Task: estimate the HSE06 result for the (1 1 0) surface plane of monoclinic Pb4SnS5 (lead tin sulfide) (space group No. 12) (slab thickness = 7.8 Å).
Answer: average distance from each atom to its closest neighbor 2.656 Å, z_max − z_min of the slab's atomic positions 6.877 Å and minimum nearest-neighbour distance 2.524 Å

Q: What does PBEsol+DMFT give for a neutral Co-on-Si antisite (site 2 of 3) in Ca2CoPt3Si4 (space group P-4m2) (30-atom cell)?
A: The largest long-lived d-shell local moment in the paramagnetic state is 1.003 μ_B and the maximum instantaneous local moment of a d shell is 1.656 μ_B.

Task: estimate the HSE06 result for titanium on the lanthanum site (Ti_La) in rhombohedral KLaS2 (potassium lanthanum sulfide) (space group No. 166) (on 1 of 7 sublattice sites).
Answer: energy of substitution 2.85 eV

Q: What does r²SCAN give for the (1 0 0) surface plane of tetragonal LaNiGe3 (lanthanum nickel germanide) (space group No. 107) (slab thickness = 8.7 Å)?
A: The electron work function is 3.78 eV.

Q: What does rVV10 give for a neutral sulfur vacancy defect (Vac_S) (site 3 of 7) in trigonal ordered Hf0.75Zr0.25S1.75Se0.25 (space group No. 156) (36-atom supercell, referenced to the pure elements)?
A: The formation energy is 3.60 eV.

Q: What does vdW-DF-cx give for the (1 0 0) surface plane of tetragonal Ti-Pt compound Ti2Pt (space group No. 139) (slab thickness = 11.0 Å) (remark: doubtful: it includes the strain energy of another functional's geometry)?
A: The specific surface energy is 2.62 J/m².

Task: estimate the GGA-PBEsol result for the (11-20) surface plane of trigonal Ir-Co-Ag compound Ir2Co3Ag (space group No. 156) (slab thickness = 5.3 Å).
Answer: specific surface energy 2.56 J/m²

Q: What does SG4 give for the (1 0 0) surface plane of tetragonal Y3CBi (space group No. 127) (slab thickness = 10.3 Å)?
A: The density of states within about 0.2 eV of the Fermi energy is 0.855 states/eV per atom.

Q: What does r²SCAN give for tin on the germanium site (Sn_Ge) in monoclinic ordered BeGeP0.5As1.5 (space group No. 5) (on 1 of 8 sublattice sites)?
A: The energy of substitution is 0.20 eV.

Task: estimate the r2SCAN+SOC result for bromine on the sulfur site (Br_S) (site 1 of 5) in trigonal ZrSn3S5Te3 (space group No. 156) (on 1 of 15 sublattice sites).
Answer: density of states within about 0.4 eV of the Fermi energy 0.229 states/eV per atom

Task: estimate the r²SCAN result for the (1 0 1) surface plane of tetragonal Sr-Ca compound Sr8Ca (space group No. 139) (slab thickness = 10.6 Å).
Answer: electron work function 2.47 eV

Q: What does r2SCAN+rVV10 give for carbon on the boron site (C_B) in hP6-WB2 (on 1 of 16 sublattice sites)?
A: The density of states within about 0.4 eV of the Fermi energy is 0.152 states/eV per atom.

Task: estimate the SCAN+rVV10 result for titanium on the molybdenum site (Ti_Mo) in scheelite-type CaMoO4 (space group No. 88) (on 1 of 8 sublattice sites).
Answer: calculated maximum bandgap in the neighbourhood of the Fermi energy 3.060 eV and calculated E_gap (HOMO-LUMO) 0.000 eV
Experiment gives undoped CaMoO4 (tetragonal scheelite, I41/a) a band gap of 3.79 eV (powder, UV-vis diffuse reflectance).

Q: What does DSH give for Ba2Sr2SO3 (space group I4/mmm)?
A: The calculated energy band gap is 4.17 eV.

Task: estimate the SCAN+rVV10 result for Sb6S2Te7 (space group P-1).
Answer: calculated E_gap (HOMO-LUMO) 0.017 eV

Q: What does HSE06 give for the (11-20) surface plane of rhombohedral Ca-La-Zn-Ga compound Ca2LaZn2Ga2 (space group No. 166) (slab thickness = 11.1 Å) (remark: doubtful: it includes the strain energy of another functional's geometry)?
A: The specific surface energy is 1.04 J/m².

Q: What does HISS+SOC give for CdI2 (space group P-3m1)?
A: The calculated energy band gap is 3.26 eV.
Experimentally, CdI2 (phase not stated) has a band gap of 3.5 eV.

Q: What does HSE06 give for the (0 1 0) surface plane of orthorhombic NaC (sodium carbide) (space group No. 71) (slab thickness = 10.8 Å)?
A: The specific surface energy is 0.52 J/m².

Task: estimate the HISS result for tetragonal ordered Hf0.25Ti0.25Zr1.5Pd (space group No. 107).
Answer: density of states within about 0.4 eV of the Fermi energy 0.559 states/eV per atom and E_mix (ref. HfZr3Pd2 and TiZr3Pd2, both P4mm) 3.044 meV/atom

Task: estimate the GGA-PBEsol result for a slab cut parallel to the (001) plane of Ti2MoGe2Si4 (film thickness ~13 Å, plane indexed on the ordered lattice, Ni replacing the outermost Si atoms).
Answer: average distance from each atom to its closest neighbor 2.492 Å, separation of the outermost nuclei along the surface normal 10.95 Å and shortest interatomic distance between a substituted site and the remainder of the film 2.441 Å

Task: estimate the HISS result for the (100) surface of Cs3AgF4 (space group Immm) (6.0 Å film).
Answer: calculated energy band gap 3.28 eV

Q: What does r²SCAN give for HfZrTiN2 (space group Cm)?
A: The density of states within about 0.4 eV of the Fermi energy is 0.411 states/eV per atom and the E_mix (ref. Zr2TiN2 and Hf2TiN2, both C2/m) is 2.648 meV/atom.

Q: What does r2SCAN+rVV10 give for the (1 1 0) surface plane of cubic Rb3CoH6 (rubidium cobalt hydride) (space group No. 225) (slab thickness = 8.9 Å)?
A: The specific surface energy is 0.53 J/m².

Task: estimate the r²SCAN result for the (001) surface of InGaTe3 (space group P21/c) (16.6 Å film).
Answer: calculated lowest direct band-gap energy E_dir 1.083 eV